Ta9Sn2Pb (C2/m) | LDA | average volume per atom 18.0 Å³/atom
SSb₃ScTe₅ (R3m) | optB88-vdW | average volume per atom 31.0 Å³/atom
K₂UO₄ (potassium uranate) (I4/mmm) | HSE06 | average volume per atom 17.8 Å³/atom [observed: volume = 17.62 Å³/atom (diffraction)]
AsCdP (I2₁2₁2₁) | r2SCAN | average volume per atom 23.9 Å³/atom
monoclinic AgCNS, P = 8 GPa | LDA | average volume per atom 13.5 Å³/atom [observed: AgCNS (C2/c) at ambient pressure: volume = 18.00 Å³/atom (293 K, diffraction)]
LuInC3N6 (R3c) | PET-MAD-S 1.6 (machine-learned potential) | average volume per atom 14.7 Å³/atom
MgNZr₃ (Pmmm) | HISS | average volume per atom 19.0 Å³/atom
Cu₂Ga₂SSe₃ (C2) | LDA | average volume per atom 20.5 Å³/atom
In3GaP3As (Cm) | PET-MAD-S 1.6 (machine-learned potential) | average volume per atom 24.9 Å³/atom
wurtzite gallium arsenide (P6₃mc), under biaxial strain of +3% in the (11-20) plane | r2SCAN+D3(BJ)-ATM | average volume per atom 23.5 Å³/atom [observed: unstrained GaAs (F-43m): volume = 22.59 Å³/atom (diffraction)]
As₃Ga₃In₂P₂ (Imm2) | optB88-vdW | average volume per atom 25.2 Å³/atom
AuBa (P6₃/mmc) | vdW-DF3-opt2 | average volume per atom 39.7 Å³/atom [observed: AuBa (Pnma): volume = 32.83 Å³/atom (diffraction)]